According to GGA-PBEsol, tetragonal Al3 Cu2 Pd1 [P4/mmm] has a density of states within about 0.2 eV of the Fermi level of 0.243 states/eV per atom.
At the rev-vdW-DF2 level, cinnabar-type mercury selenide (at p = 1 GPa) shows a hole mass (harmonic mean over directions) of 0.966 m_e. In the lab, HgSe (zinc blende, F-43m) at ambient pressure shows a hole mass of 0.78 m_e (single value).
At the GGA-PBEsol level, monoclinic calcium selenite (CaSeO3) [P21/c] shows a mean electron effective mass of 1.20 electron masses.
At the PET-OMat-S (machine-learned potential) level, tetragonal Cs1 H4 Pt1 Rb1 [I-4m2] shows a volume of 23.3 Å³ per atom.
At the r²SCAN level, Ag2CoNiAl4 [P4mm] (on the lattice of Ru2CoNiAl4) shows a transverse speed of sound in a polycrystal of 3.488 km/s and an elastic Debye temperature of 501.6 K.
According to GGA-PBEsol, trigonal N1 Sc6 [P-31m] (lattice fixed to that of Sc6O) has a density of states within about 0.2 eV of the Fermi level of 1.560 states/eV per atom.
According to DD-RSH-CAM, rhombohedral Br1 Cs1 I6 [R-3m] has an onset of strong absorption (10 per μm) of 2.678 eV, a reflectance at 589 nm of 21.31 %, a refractive index at 589 nm of 2.715, a refractive index at 193 nm of 1.892 and an extinction coefficient at 193 nm of 0.043.
At the r²SCAN level, hexagonal barium platinate (BaPtO3) [P63/mmc] shows a formation energy of -1.70 eV per atom.
According to LDA, monoclinic Au5 Cl2 P1 S4 [Cm] (remark: doubtful: it includes the strain energy of another functional's geometry) has a formation energy of -0.11 eV per atom.
At the r2SCAN+rVV10 level, 2H-vanadium ditelluride [P63/mmc] shows a density of 6.472 g/cm³, a mean distance to the nearest neighbour of 2.709 Å, a lattice constant a of 3.609 Å, a lattice constant c of 13.93 Å and a shortest distance from V to another atom of 2.709 Å.
According to GGA-PBEsol, hexagonal In1 S2 Sc1 [P63/mmc] (under biaxial strain of +0.5% in the (10-10) plane) (remark: doubtful: the gap is so narrow that the bands may be inverted) has a hole mass (harmonic mean over directions) of 0.257 m_e.
According to MACE-MPA-0 (machine-learned potential), tetragonal Nb5 Sn2 V1 [P-4m2] has a bulk modulus of 135 GPa.
At the r²SCAN level, W2CrRuN4 [P3m1] shows a volume of 9.6 Å³ per atom.
According to GGA-PBEsol, orthorhombic uranium trioxide (UO3) [P212121] has a static dielectric constant of 27.4.
According to r2SCAN+rVV10, Ca3CoO [Pm-3m] has a volume of 21.3 Å³ per atom.
At the GGA-PBEsol level, hexagonal Ag6 Cu1 Sn2 [P-62m] shows a volume of 17.8 Å³ per atom.
At the r²SCAN level, Cu2CrSnSe4 [I-42m] shows a theoretical band gap of 0.00 eV.
According to HSE, hexagonal Cu1 Sc3 Se7 Sn1 [P63] has a theoretical band gap of 1.69 eV.
According to LDA, trigonal Mo1 S1 Se5 Sn2 [P3m1] (remark: doubtful: it includes the strain energy of another functional's geometry) has a formation energy of -0.32 eV per atom.
According to PET-OMat-S (machine-learned potential), monoclinic Ag3 Pd4 Ta2 [C2/m] has a lowest optical phonon at the zone centre (negative if imaginary) of 72.70 cm⁻¹.
At the MEAM (force field) level, Mn5Fe3 [Cmmm] shows a volume of 12.2 Å³ per atom.
According to r²SCAN, cubic holmium digallide (HoGa2) [Fd-3m] (remark: doubtful: the cells may be in different spin or electronic states, so their differences needn't come from the stated change) has a net magnetic moment of 1.22 μB per atom.
At the GW (G0W0@PBE) level, tetragonal magnesium metagermanate (MgGeO3) [P4mm] shows a theoretical band gap of 3.74 eV. As measured, MgGeO3 (Pbca) has an optical gap of 5.68 eV (polycrystal, 295 K, diffuse reflectance).
At the GGA-PBEsol level, monoclinic CmS2 [P21/m] (-1.6% [001] uniaxial strain) shows a longest distance from Cm to its first shell of neighbours of 2.882 Å and a mean transverse strain of 0.392 %.